First-principles data

compound, symmetry, case, method, remark, calculated E_g (direct) [eV], observed
hexagonal WMoS₄, P6̄m2, under biaxial strain of -2.4% in the (0001) plane, HSE06@PBE, -, 2.578, "unstrained WMoS4 (alloy, P63/mmc): smallest direct gap 1.85 eV (photoluminescence)"
wurtzite SiGe, P6₃mc, -, r2SCAN+SOC, -, 0.785, -
tetragonal Mg₅Se₄Te, I4̄m2, -, GGA-PBEsol, -, 1.974, -
orthorhombic Zn₂NBr, Pnma, under biaxial strain of -1.2% in the (100) plane, GGA-PBE, -, 2.053, unstrained Zn2NBr (Pna21): band gap 3.28 eV
orthorhombic B₈N₇Sb, Fmm2, -, HSE06@PBE, -, 2.188, -
O-form phosphorus pentoxide, -, -, GGA-PBE, -, 5.554, -
zinc-blende AlAs, F-43m, -, GW (G0W0@PBE), -, 2.473, smallest direct gap 3.02 eV
tetragonal Rb₂Hf₂O₅, P4/mmm, -, GGA-PBE, -, 1.984, -
δ-HAlO₂, Pmn2₁, -, GGA-PBEsol, -, 6.033, -
C-type yttrium oxide, -, -, HSE06@PBE, -, 5.826, band gap 5.5 eV
orthorhombic tridymite (SiO2), C2221, +2.25% shear strain between [001] and [010], PBE0@PBE, -, 8.063, "unstrained SiO2 (P42/mnm): optical gap 8.75 eV (single crystal, 290 K, optical absorption threshold)"
Pb2Hg2S3Se, P3m1, at 4.5 GPa, HSE06@PBE, "doubtful: the step to a band edge, which was taken from another method's bands, may not hold here", 1.178, -
rhombohedral AlBN₂, R3m, under biaxial strain of +2% in the (0001) plane, DFT-LDA, -, 3.964, -
trigonal WMoS₃Te, P3m1, -, GGA-PBE, -, 0.839, -
Al3P2As, P3m1, "+1.5% uniaxial strain along [0001], other dimensions held", GW (G0W0@PBE), -, 3.100, -
cubic GeC₇, P4̄3m, -, revPBE, -, 2.586, -